Simulation summary

HSE12 gives ordered Ge0.2Si0.8C (No. 156) a calculated minimum direct energy gap of 4.321 eV.
In experiments on O3Sc2 (bixbyite, Ia-3), the band gap is 6.3 eV. DFT (PBEsol) gives A-type O3Sc2 a calculated minimum direct energy gap of 3.873 eV.
r2SCAN+D3(BJ) gives C18H12N6NiS4 (No. 2) (at 4 GPa) a calculated minimum direct energy gap of 1.181 eV.
HSE06+D3(BJ) predicts that Hf3PtSe8 (No. 164) has a calculated minimum direct energy gap of 1.709 eV.
HSE06 hybrid DFT predicts that ordered PbZnSe0.5Te1.5 (No. 156) has a calculated minimum direct energy gap of 1.227 eV.
DFT-LDA predicts that ordered Ge0.25Si0.75O2 (No. 65) (on the lattice of SnSi3O8) has a calculated minimum direct energy gap of 2.650 eV.
When unstrained GeSe2 (P21/c) is measured, the band gap is 2.5 eV (crystalline). TASK gives GeSe2 (No. 122) (+2.4% biaxial strain in the (001) plane, other dimensions held) a calculated minimum direct energy gap of 2.855 eV.
HSE06 hybrid DFT gives ordered InZr0.5Ti0.5F5 (No. 12) a calculated minimum direct energy gap of 2.479 eV.
HSE06+D3(BJ) predicts that HfPtS6Ti (No. 156) has a calculated minimum direct energy gap of 1.149 eV.
HSE06 hybrid DFT gives KHSe (P21/m) (on the lattice of RbHSe) a calculated minimum direct energy gap of 3.457 eV, an arithmetic mean of the Voigt and Reuss shear moduli of 3.42 GPa, a Young's modulus (Voigt–Reuss–Hill average) of 8.66 GPa, an isotropic Poisson ratio (VRH) of 0.267, a speed of sound (longitudinal, polycrystalline) of 2.218 km s⁻¹ and an aggregate shear-wave velocity V_S of 1.251 km s⁻¹.
Experimentally, GeMgO3 (Pbca) has an optical gap of 5.68 eV (polycrystal, 295 K, diffuse reflectance). DFT-LDA predicts that perovskite GeMgO3 (No. 62) has a calculated minimum direct energy gap of 3.208 eV.
PBE0 predicts that C2N4O4Se3 (No. 15) has a calculated minimum direct energy gap of 2.771 eV.
CAM-B3LYP gives KPH (P1) (-3% uniaxial strain along [100]) a calculated minimum direct energy gap of 5.452 eV.
In the lab, unstrained LuO4V (I41/amd) shows a band gap of 3.87 eV (luminescence excitation spectra). HSE06 hybrid DFT gives scheelite-type LuO4V (No. 88) (+1.5% shear strain between [001] and [100]) a calculated minimum direct energy gap of 4.136 eV.
DFT (PBEsol) predicts that CaI6RbSb (No. 149) has a calculated minimum direct energy gap of 2.533 eV.
MN12-SX predicts that ordered AlP0.8Sb0.2 (No. 160) has a calculated minimum direct energy gap of 1.470 eV.
HSE06+D3(BJ) gives CH2ClI (No. 33) (+1% biaxial strain in the (001) plane, other dimensions held) a calculated minimum direct energy gap of 4.730 eV and an orientationally averaged effective hole mass (harmonic average) of 2.656 m_0.
HSE06 hybrid DFT predicts that AlIn2N4Y (No. 123) has a calculated minimum direct energy gap of 1.414 eV.
r2SCAN+D3(BJ) predicts that HT-CCuN (on the lattice of AgCN) has a calculated minimum direct energy gap of 2.883 eV.
HSE06+D3 predicts that C16H10HgN4S4 (No. 5) has a calculated minimum direct energy gap of 3.584 eV.
SCAN+rVV10 gives LaFBr2 (R3m) a calculated minimum direct energy gap of 4.236 eV.
vdW-DF3-opt1 predicts that O9Sr3Ti2Zr (No. 65) (at 6 GPa) has a calculated minimum direct energy gap of 2.557 eV.
In experiments on Kr (Fm-3m), the band gap is 11.59 eV. GW (G₀W₀@HSE06) predicts that Kr (P63/mmc) has a calculated minimum direct energy gap of 11.81 eV and an optical transition energy (median) of 17.49 eV.
Measurements on unstrained OZn (hexagonal, P63mc) find a band gap of 3.3 eV. HSE06 hybrid DFT predicts that OZn (No. 160) (-1% biaxial strain in the (10-10) plane) has a calculated minimum direct energy gap of 2.414 eV, a ΔE vs. the undeformed cell of 1.643 meV per atom and a mean in-plane stress (negative in compression) of -1.999 GPa.
HSE06 hybrid DFT predicts that PbZnSSe (R3m) (at 0.5 GPa) has a calculated minimum direct energy gap of 1.651 eV.
HSE06 hybrid DFT predicts that ordered AlAs0.375Sb0.625 (No. 160) (R3m order with 38% unlike pairs) has a calculated minimum direct energy gap of 1.115 eV and a configurational energy relative to the ordered R3m structure containing 25% unlike pairs of 1.041 meV per atom.
HISS predicts that C22H14N2 (No. 14) (at 4.5 GPa) has a calculated minimum direct energy gap of 2.768 eV.
r2SCAN meta-GGA predicts that Pb2SSnSrTe3 (No. 6) (+2% uniaxial strain along [100], other dimensions held) has a calculated minimum direct energy gap of 1.194 eV.
HSE06 hybrid DFT gives Ti3Pt3Ge2Si (Imm2) (+1.6% biaxial strain in the (001) plane, other dimensions held) a calculated minimum direct energy gap of 1.726 eV.
optB88-vdW predicts that Mg2O7Ta2 (No. 12) (on the lattice of Mg2V2O7) has a calculated minimum direct energy gap of 3.550 eV.
HSE06 hybrid DFT gives CaO6Ta2 (No. 123) (on the lattice of SrTa2O6) a calculated minimum direct energy gap of 4.192 eV, an arithmetic mean of the Voigt and Reuss shear moduli of 102.6 GPa, a Young's modulus (Voigt–Reuss–Hill average) of 264.0 GPa, a C11 of 439.2 GPa, a C12 of 58.99 GPa and a C13 of 106.8 GPa.
r2SCAN meta-GGA predicts that C2HgN2S2 (No. 64) has a calculated minimum direct energy gap of 2.073 eV.